Simulation summary

lithium cadmium gallium sulfide LiCd2GaS4 [I-42m, #121], -1.5% biaxial strain in the (001) plane by SCAN => theoretical Eg (direct) 2.382 eV
CsCoS2 [Immm], -1.2% uniaxial strain along [001] by HSE06 => V/N 30.4 Å³/atom
Ag-Cu compound Ag3Cu [P6_3/mmc, #194], on the lattice of Pt3Cu by r2SCAN => mean NN distance 2.686 Å, mean bond length between the Ag site and its 12 nearest neighbours 2.738 Å
cesium rubidium magnesium hydride Cs2RbMg3H9 [R-3m, #166], -2% uniaxial strain along [11-20] by r2SCAN => lowest ω_opt(Γ) (< 0 if imaginary) 57.30 cm-1
NaAgCaPbCl6 [R3, #146] by PBEsol+D3(BJ) (remark: doubtful: it includes the strain energy of another functional's geometry) => ΔEf -1.58 eV per atom
Zn6S3Se2Te [R3m] by PBEsol (remark: doubtful: the gap is so narrow that the bands may be inverted) => hole conductivity effective mass (directional harmonic mean) 0.267 m_0
InAlGa2PSb3 [Cm, #8] by LDA (remark: doubtful: the gap is so narrow that the bands may be crossed or inverted) => theoretical Eg 0.07 eV
Ba2PbSnSe3S [Pm, #6], +2% uniaxial strain along [001] by DD-r2SCANH => theoretical Eg 2.14 eV
nitrogen [Cmcm, #63], +3% uniaxial strain along [010] by B1WC => theoretical Eg 9.25 eV [experimental value: N2 (Pa-3): optical gap = 8.5 eV (film, 6 K, VUV absorption)]
Y4S5Te [C2/m, #12] by PET-OMAD-S (machine-learned potential) => lowest ω_opt(Γ) (< 0 if imaginary) 60.74 cm-1
lithium indium oxide [R-3m, #166] by r2SCAN+rVV10 => me* 0.35 m_0
La6Cd3In [Pmm2] by vdW-DF-cx => V/N 30.6 Å³/atom
KTlSi [P-6m2] by PET-MAD-S 1.6 (machine-learned potential) => elastic stiffness constant C44 10.76 GPa, Hill-averaged Poisson ratio 0.213, polycrystalline longitudinal elastic wave velocity vl 3.213 km/s, vt (polycrystal) 1.940 km/s, Debye temperature from elastic wave velocities 201.3 K
Mg2Y3Sc [P4/mmm], +3% uniaxial strain along [100], other dimensions held by PBEsol => lowest ω_opt(Γ) (< 0 if imaginary) 66.93 cm-1
Ag2In2SeS3 [C2] by r2SCAN+D4 (remark: doubtful: it includes the strain energy of another functional's geometry) => AgInSe2–AgInS2 mixing energy (I-42d endmembers as reference) 1.486 meV atom⁻¹
Cd4SSe2Te [R3m, #160], +2% biaxial strain in the (10-10) plane, other dimensions held by MACE-MPA-0 (machine-learned potential) (remark: without LO-TO splitting) => highest phonon wavenumber at q = 0 (without LO–TO splitting) 234 cm-1
KLaSeTe [R3m, #160] by LDA => hole conductivity effective mass (directional harmonic mean) 0.526 m_0
Nb2VFe3Ir3Ni3 [P-1, #2] by r2SCAN (remark: doubtful) => mean Nb–neighbor distance (12 nearest neighbors) 2.657 Å
Sr2La4Pd3Pt3 [I4/mmm] by HSE06 (remark: doubtful: it includes the strain energy of another functional's geometry) => ΔEf -0.97 eV per atom
Mg5S4Te [I-4m2, #119] by PBEsol (remark: without LO-TO splitting) => highest phonon wavenumber at q = 0 (without LO–TO splitting) 379 cm-1
Hf-Ti-Ni-W compound HfTiNiW3 [R3m, #160] by vdW-DF2 (remark: doubtful: it includes the strain energy of another functional's geometry) => ΔEf 0.02 eV per atom
Ag2ZnSiSSe3 [Cm, #8], -1.6% biaxial strain in the (100) plane by rev-vdW-DF2 => theoretical Eg (direct) 0.591 eV
Ge3SeS5 [R3, #146] by SCAN+rVV10 => me* 0.35 m_0
β-cristobalite-type germania [I-42d, #122], +2% biaxial strain in the (001) plane by HSE06 => theoretical Eg 5.72 eV [experimental value: unstrained GeO2 (rutile, P42/mnm): band gap = 4.68 eV (10 K, optical absorption)]